Calculated properties

When AlN (P63mc) is measured, the thermal conductivity is 180 W/(m K) (substrate ceramic). When AlN (aluminum nitride) (Fm-3m) is calculated with PBEsol, the average lattice thermal conductivity at 300 K is 76.48 W m-1 K-1 and the lattice thermal conductivity (κxx + κyy + κzz)/3 at 300 K with one isotope per element is 76.55 W m-1 K-1.
When CsNbCl6 (cesium hexachloroniobate(V)) (R-3) (at p = 6 GPa) is calculated with HSE06, the calculated band gap is 3.18 eV.
When C49 TiSi2 (Cmcm) is calculated with vdW-DF2 (remark: without LO-TO splitting), the top zone-centre optical mode is 426 cm^-1.
We ran rVV10 on Sc2PN (P4/mmm) and found that its V/N is 15.5 Å^3/atom.
When intermetallic MgYAuGa (F-43m) (uniaxial [110] strain of +2%) is calculated with TM (remark: doubtful), the D(E) averaged from about 0.2 eV below to about 0.2 eV above EF is 0.337 states/eV per atom and the average Fermi velocity is 8.090 10⁵ m/s.
Experimentally, HgS (F-43m) has a volume of 25.05 Å³/atom (diffraction). When metacinnabar (mercury sulfide) is calculated with WC, the V/N is 25.7 Å^3/atom.
When Sc3YO6 (R-3) is calculated with r²SCAN, the average high-frequency dielectric constant is 4.177, the direction-averaged n(0) is 2.044 and the refractive index difference ne − no is 0.017.
We ran AM05 on intermetallic Ru3CuAl2 (P3m1) (same cell size and shape as Ag3CuAl2) and found that its D(E) averaged from about 0.2 eV below to about 0.2 eV above EF is 0.963 states/eV per atom.
When ordered In0.125Ga0.875Se0.75S0.25 (P3m1) (at p = 1.5 GPa) is calculated with HSE06+D3(BJ), the calculated direct band gap is 1.790 eV.
When SrTiO3 (Pm-3m) is measured, a = 3.92 Å (perovskite, cubic or pseudocubic cell) and the density is 5.116 g/cm³ (cubic, single crystal, 293 K). We ran r²SCAN on cubic strontium titanate (Pm-3m) and found that its a is 3.907 Å, its volumetric mass density is 5.109 g/cc, its mean nearest-neighbour distance is 2.115 Å and its mean nearest-neighbour (NN) distance of strontium for a coordination number of 12 is 2.763 Å.
We ran HSE06 on cubic inverse perovskite Sr3GeO and found that its calculated band gap is 0.24 eV.
When BeSe (F-43m) is measured, the highest zone-centre phonon is 501 cm⁻¹ (film, Raman scattering). When B3 beryllium selenide is calculated with LDA (remark: without LO-TO splitting), the top zone-centre optical mode is 522 cm^-1.